Within PET-MAD-S 1.6 (machine-learned potential), cubic F<sub>6</sub>TiZn (space group Fm-3m) (at p = 4 GPa) is found to have a volume of 14.0 Å³ per atom.
Within r2SCAN, La2InO2 (space group I4/mmm) (+1.6% biaxial strain in the (001) plane) is found to have a volume of 24.3 Å³ per atom.
Within SevenNet-0 (machine-learned potential), Be3CdHg3S7 (space group R3m) (+1% uniaxial strain along [0001]) is found to have a volume of 21.3 Å³ per atom.
trirutile-type MgO<sub>6</sub>Ta<sub>2</sub> (+3% [110] uniaxial strain) was studied in r²SCAN+SOC, where its volume equals 11.6 Å³ per atom. In experiments on unstrained MgO6Ta2 (P42/mnm), the volume is 11.38 Å³/atom (diffraction).
cubic Cu<sub>3</sub>Ti (space group Fm-3m) was studied in PBEsol, where its volume equals 12.5 Å³ per atom.
Within r2SCAN, tetragonal PPt<sub>5</sub>Ti (space group P4/mmm) is found to have a volume of 15.2 Å³ per atom.
orthorhombic CaCsH<sub>4</sub>Rb (space group Cmcm) was studied in PBEsol, where its volume equals 21.5 Å³ per atom.
orthorhombic CaIn<sub>2</sub>Rh (space group Cmcm) was studied in optPBE-vdW, where its volume equals 22.9 Å³ per atom.
Within GFN1-xTB (tight binding), GaAl3As2P2 (space group Pm) (-4.5% uniaxial strain along [010]) is found to have a volume of 21.3 Å³ per atom.
Within r²SCAN+rVV10, triclinic CH<sub>3</sub>N<sub>3</sub>O<sub>2</sub>S (space group P-1) (+1% [001] uniaxial strain) is found to have a volume of 11.0 Å³ per atom. Experimentally, unstrained CH3N3O2S (P-1) has a volume of 11.45 Å³/atom (120 K, diffraction).
hexagonal MnSn<sub>2</sub>Zr<sub>6</sub> (space group P-62m) (at p = 4 GPa) was studied in PBEsol, where its volume equals 20.1 Å³ per atom.
hexagonal ordered TiP<sub>0.5</sub>Sb<sub>0.5</sub> (space group P6<sub>3</sub>/mmc) (+1% [11-20] uniaxial strain) was studied in HSE12s, where its volume equals 17.6 Å³ per atom.
hexagonal AuB<sub>4</sub>Hf (space group P6/mmm) was studied in MS2, where its volume equals 10.3 Å³ per atom.
orthorhombic Mo<sub>2</sub>O<sub>6</sub>W (space group C222) was studied in PBEsol, where its volume equals 21.3 Å³ per atom.
Within HISS, rhombohedral Hg<sub>2</sub>Mg<sub>4</sub>Pd (space group R-3m) is found to have a volume of 20.6 Å³ per atom.
rhombohedral C<sub>2</sub>PbSi<sub>2</sub> (space group R3m) was studied in rev-vdW-DF2, where its volume equals 15.3 Å³ per atom.
Within PET-OMat-S (machine-learned potential), rhombohedral PdPt<sub>3</sub>Se<sub>8</sub> (space group R-3) (+2.4% (0001) biaxial strain) is found to have a volume of 20.7 Å³ per atom.
orthorhombic CdP<sub>2</sub> was studied in r2SCAN, where its volume equals 23.3 Å³ per atom. Experiment gives it a volume of 23.07 Å³/atom (diffraction).
C4Te6 (space group P21/c) was studied in rVV10, where its volume equals 27.4 Å³ per atom.
Within PET-OMat-S (machine-learned potential), Ce2AsCl2I (space group P4mm) is found to have a volume of 26.8 Å³ per atom.
Within PET-OMAD-S (machine-learned potential), InPbBi (space group Cm) is found to have a volume of 29.9 Å³ per atom.
monoclinic GeHfNbSi (space group P2<sub>1</sub>/m) was studied in optB88-vdW, where its volume equals 17.2 Å³ per atom.
marinite CoLi<sub>2</sub>O<sub>8</sub>S<sub>2</sub> was studied in PBE+U, where its volume equals 12.0 Å³ per atom. As measured, CoLi2O8S2 (Pbca) has a volume of 11.05 Å³/atom (298 K, diffraction).
Within r2SCAN, Cu2Bi (space group P63/mmc) is found to have a volume of 17.8 Å³ per atom.